PBE+D3(BJ) gives α-quartz SiO₂ a volume of 12.0 Å3/atom. When it is measured, the volume is 12.57 Å³/atom (diffraction).
GGA-PBEsol gives Sc₂InN₃ (scandium indium nitride) [C2/m] a volume of 11.7 Å3/atom.